DFT results

| Formula | Space group | Case | Theory | Remark | Net moment [μB/atom] | lab value |
|---|---|---|---|---|---|---|
| fcc nickel (111) | - | 4.0 Å thin film | AM05 | - | 0.7 | - |
| ordered Mg₀.₅Zn₀.₅O | - | (010) film, thickness ≈ 11 Å, indexed as {10-10} in the underlying hexagonal cell, Cu substituted for the outermost Mg | GGA-PBEsol | - | 0.1 | - |
| orthorhombic HfTaTi₂O₈ | Cmm2, no. 35 | - | GGA-PBE | - | 0.1 | - |
| MoNi | - | (001) film, about 11 Å thick ({001} on the underlying tetragonal axes), with Mn for the outermost Mo | GGA-PBE | - | 1.1 | - |
| hexagonal EuAu₅ | P6/mmm, no. 191 | - | r²SCAN | - | 1.2 | net moment 1.17 μB/atom (at 2 K, by magnetisation measurements, on a single crystal) |
| FeSb2 | Pnnm | (010) surface, 13.0 Å film | GGA-PBE | - | 0.4 | - |
| hexagonal HfFeGe | P6̄2m, no. 189 | - | GGA-PBEsol | doubtful | 0.1 | - |
| Cr2ICl2Br3 | - | sheet | GGA-PBE | - | 0.8 | - |
| SnGeCr2Te6 | - | sheet | revTPSS | - | 0.6 | - |
| monoclinic MnFe₂CoNi₂ (001) | P2/m, no. 10 | 12.2 Å thin film | GGA-PBE | - | 2.0 | - |
| Gd2LuScO6 | P21/c | - | HSE | - | 1.4 | - |
| B20 manganese monosilicide (001) | - | 4.5 Å thin film | GGA-PBEsol | - | 1.1 | - |